Li5N2 (I41/amd, tetragonal) by r2SCAN meta-GGA => maximum local magnetic moment 0.38 Bohr magnetons, spontaneous magnetization 0.15 T, Fermi-level spin polarization magnitude 100 %, energy by which FM order is favored over the best competing order 28 meV per magnetic atom
Tl3SbS3 (R3m, rhombohedral) by r2SCAN meta-GGA => ion-clamped dielectric constant (r²SCAN) 8.13
AuO(IO3) (P21/m, monoclinic), spin polarization neglected by DFT (PBE) => density 6.30 g cm⁻³, energy of cohesion 2.98 eV per atom
ZnSn2Cl6 (P2/c) by r²SCAN+rVV10 => formation energy from the elements -1.25 eV per atom
K4Mn3F12 (Cmmm, orthorhombic) by DFT (PBE) => density 3.05 g cm⁻³, energy of cohesion 4.18 eV per atom
Mn7O6F2 (Imm2, orthorhombic) by r²SCAN+U => average volume per atom 13.4 Å^3/atom
MoSi2O5(AsO4) (Ccc2, orthorhombic) by r²SCAN+U => density 3.58 g cm⁻³
Y2Bi (I4/mmm, tetragonal), element: F by r2SCAN meta-GGA => magnitude of the volume change per added F atom 15.0 Å^3
HgTe (Pm-3n, cubic) by r2SCAN meta-GGA => magnetization M 0.00 Bohr magnetons per atom
Ag3O4 (P21/c, monoclinic) by DFT (PBE) => bulk modulus B_0 60 GPa
monoclinic ZrO2 (P21/c) by r²SCAN+rVV10 => formation energy from the elements -3.80 eV per atom [measured: formation enthalpy -1101 kJ/mol (monoclinic)]
TlLuSe2 (R-3m, rhombohedral), compare: mixture by DFT (PBEsol) => volume V from the PBE functional revised for solids (PBEsol) 26.77 Å^3/atom, E_form at the PBEsol level -1.306 eV per atom
Ca3LaSbTe3 (Pmma, orthorhombic) by HSE06, on r²SCAN's cells => rate of change of the HSE06 band gap with pressure -68.3 meV per GPa, HSE06 band gap volume deformation potential 2.95 eV
LiV2F6 (P312) by r²SCAN+U => formation energy from the elements -3.15 eV per atom
NaSrAgC4 (I4mm, tetragonal) by r2SCAN meta-GGA => density 3.14 g cm⁻³, energy relative to the most stable decomposition products 320 meV/atom, energy of cohesion 4.95 eV per atom
Ti2TaN3 (Immm, orthorhombic) by DFT (PBE) => density 8.81 g cm⁻³, energy relative to the most stable decomposition products 60 meV/atom, energy of cohesion 7.22 eV per atom, density of states at the Fermi level 0.45 per eV per atom
MgZnSi2O6 (C2/c, monoclinic) by r2SCAN meta-GGA => ion-clamped dielectric constant (r²SCAN) 2.87
SiO2N (R-3) by r2SCAN meta-GGA => formation energy from the elements -2.26 eV per atom
SrCaFe2O6 (Pmn21, orthorhombic) by r2SCAN meta-GGA => magnetization M 0.00 Bohr magnetons per atom
TlCr3O8 (C2/m, monoclinic) by r²SCAN+rVV10 => density 4.63 g cm⁻³, energy relative to the most stable decomposition products -2 meV/atom, energy of cohesion 4.93 eV per atom
CrTiO3 (Cc) by r²SCAN+U => density 4.78 g cm⁻³
CaGa2Se4 (Cccm) by DD-RSH-CAM with spin-orbit coupling => computed bandgap energy 3.12 eV
CoIBr (I212121, orthorhombic) by r2SCAN meta-GGA => average volume per atom 33.5 Å^3/atom
Cs5K2Fe2F11 (I4mm, tetragonal) by r²SCAN+U => magnetization M 0.00 Bohr magnetons per atom
Ca5Fe3O12 (P1, triclinic) by r2SCAN meta-GGA => computed bandgap energy 0.00 eV
rhombohedral perovskite KNbO3 by r2SCAN meta-GGA => formation energy from the elements -2.79 eV per atom [measured: KNbO3 (orthorhombic perovskite, Amm2): formation enthalpy -1336 kJ/mol, or -2.769 eV/atom (powder, 298 K, oxide melt solution calorimetry with thermochemical cycle)]
VF2 (Pa-3) by DFT (PBE) => formation energy from the elements -2.42 eV per atom
Sc3Hf3CoGa2 (P-62m) by DFT (PBE) => bulk modulus B_0 86 GPa
Rb2AgAsSe4 (Fddd) by DFT (PBE) => average volume per atom 34.6 Å^3/atom
Al(NO3)(SeO3)·6H2O (R3, rhombohedral) by r²SCAN+rVV10 => magnetization M 0.00 Bohr magnetons per atom
Fe2SnI8 (C2/m, monoclinic) by r²SCAN+rVV10 => maximum local magnetic moment 3.64 Bohr magnetons, spontaneous magnetization 0.00 T, energy by which FM order is favored over the best competing order -42 meV per magnetic atom
CuCr2O4 (I41/amd) by r2SCAN meta-GGA => average volume per atom 10.0 Å^3/atom [measured: volume 10.10 Å³/atom (293 K, diffraction)]